Simulation summary

HSE12 gives TaTiMn in Imma (remark: doubtful: it relaxed to a cell whose proportions differ from the given one's by over 8%) a calculated bandgap of 0.00 eV.
PET-OMat-S (machine-learned potential) gives GaAgTe2 in R3m a softest optical mode frequency at q = 0 (negative if unstable) of 28.64 cm⁻¹.
PBEsol gives SnZnCu2Se2S2 in P-421m (2 + 2 superlattice) an average lattice thermal conductivity at 300 K of 7.868 W/mK, a κ_lat ⊥ c at 300 K of 8.358 W/mK, a lattice contribution to the c-axis thermal conductivity at 300 K of 6.887 W/mK and an isotropic average of the lattice thermal conductivity tensor at 300 K in the absence of isotopic disorder of 7.981 W/mK.
r²SCAN predicts that Ba3V2O8 in R-3m (-1.5% biaxial strain in the (0001) plane) (remark: without LO-TO splitting) has a maximum zone-center phonon frequency (no LO-TO splitting) of 872 cm⁻¹.
PET-OMat-S (machine-learned potential) predicts that Sn2Si3 in R3m has an average lattice thermal conductivity at 300 K of 33.38 W/mK, a κ_lat ⊥ c at 300 K of 37.92 W/mK, a lattice contribution to the c-axis thermal conductivity at 300 K of 24.31 W/mK and an isotropic average of the lattice thermal conductivity tensor at 300 K in the absence of isotopic disorder of 37.60 W/mK.
r²SCAN gives CuPtMg4 in I422 a softest optical mode frequency at q = 0 (negative if unstable) of 120.2 cm⁻¹.
r²SCAN predicts that TiZr2HfN2 in Amm2 has an a-axis lattice constant of 3.223 Å, a cell length b of 7.674 Å, a length of lattice vector c of 7.270 Å, a D_calc of 8.069 g cm⁻³ and a mean nearest-neighbour (NN) spacing of 2.181 Å.
In experiments on Sr2ScRuO6 (P21/c), the ordered moment is 1.97 μB (for Ru, 3 K, neutron powder diffraction). r²SCAN predicts that Sr2ScRuO6 in Fm-3m (remark: not the ground state) has a maximum site-projected spin moment of 1.758 Bohr magnetons.
EAM (force field) predicts that TaW3Mo4 in Pmmm (-1.5% biaxial strain in the (100) plane) has a total energy per atom referenced to zero strain of 10.76 meV per atom and an average in-plane normal stress (+ tensile, − compressive) of -7.144 GPa.
HSE06 gives Ti2NSb in R3m a volume per atom of 14.2 Å³/atom.
r²SCAN predicts that Mg2SrP2 in P-3m1 has a formation energy from the elements of -1.15 eV/atom.
r²SCAN gives Tl2Ba2O5 in Ima2 (-1.2% biaxial strain in the (001) plane) a distance from Ba to its farthest first-shell neighbor of 2.972 Å and an ε_⊥ (normal to the (001) plane) of 1.293 %.